{"compound": "InAl2SbAs2", "space_group": "Cm, #8", "method": "revTPSS", "remark": "doubtful: it includes the strain energy of another functional's geometry", "formation energy per atom [eV/atom]": -0.2}
{"compound": "RuPtAl2", "space_group": "P4/mmm, #123", "method": "optB88-vdW", "C13 [GPa]": 142.5, "C33 [GPa]": 305.0, "C44 [GPa]": 103.6, "Hill-averaged Poisson ratio": 0.280, "longitudinal sound velocity v_l (polycrystalline) [km s⁻¹]": 5.715, "S-wave velocity of the polycrystalline material [km s⁻¹]": 3.158}
{"compound": "GeO2", "space_group": "C2/m", "method": "rigid-ion Morse (force field)", "atomic volume [A^3/atom]": 10, "expt.": "GeO2 (P42/mnm): volume = 9.23 Å³/atom (diffraction)"}
{"compound": "Mg3Ir2Cu", "space_group": "Cmmm, #65", "method": "AM05", "DOS near E_F (about ±0.2 eV) [states/eV per atom]": 0.238}
{"compound": "Cu3AsS4", "space_group": "P-43m, #215", "system": "+2% uniaxial strain along [110]", "method": "r2SCAN", "atomic volume [A^3/atom]": 18, "expt.": "unstrained Cu3AsS4 (Pmn21): volume = 18.27 Å³/atom (diffraction)"}
{"compound": "Al4PAs3", "space_group": "R3m", "system": "at 4 GPa", "method": "r2SCAN", "minimum optical phonon frequency ω_min at the Γ point (imaginary modes negative) [cm⁻¹]": 62.92, "Tr(κ_L)/3 at 300 K [W/mK]": 65.18, "in-plane (⊥ c) lattice thermal conductivity at 300 K [W/mK]": 72.29, "Tr(κ_L)/3 at 300 K with zero isotopic mass variance [W/mK]": 65.18}
{"compound": "Cu2InBTe2Se2", "space_group": "P1", "method": "HSE06", "theoretical band gap E_g [eV]": 1.6}
{"compound": "V2MoO8", "space_group": "Cmm2, #35", "method": "r2SCAN", "formation energy per atom [eV/atom]": -2.3}
{"compound": "SnGeSeTe", "space_group": "R3m, #160", "system": "+3% biaxial strain in the (0001) plane", "method": "r2SCAN", "atomic volume [A^3/atom]": 29}
{"compound": "CdCN2", "space_group": "R-3m, #166", "method": "mBJ", "theoretical band gap E_g [eV]": 3.9}
{"compound": "SrCa3Au4Sb4", "space_group": "Fmm2, #42", "method": "PBEsol", "formation energy per atom [eV/atom]": -0.8}
{"compound": "Pb3HgTe4", "space_group": "P4/mmm, #123", "method": "LDA", "DOS near E_F (about ±0.2 eV) [states/eV per atom]": 0.428}
{"compound": "Mg4LaCd", "space_group": "P4/mmm, #123", "method": "r2SCAN", "atomic volume [A^3/atom]": 25}
{"compound": "L12 FeCu3", "space_group": "Pm-3m", "method": "r2SCAN", "remark": "not the ground state", "net magnetization [Bohr magnetons per atom]": 0.8}
{"compound": "HfPd2Cu", "space_group": "P4/mmm, #123", "method": "LDA", "formation energy per atom [eV/atom]": -0.5}
{"compound": "Mg2PN3", "space_group": "Cmc2_1, #36", "method": "r2SCAN", "remark": "without LO-TO splitting", "top zone-centre optical mode [cm⁻¹]": 1003}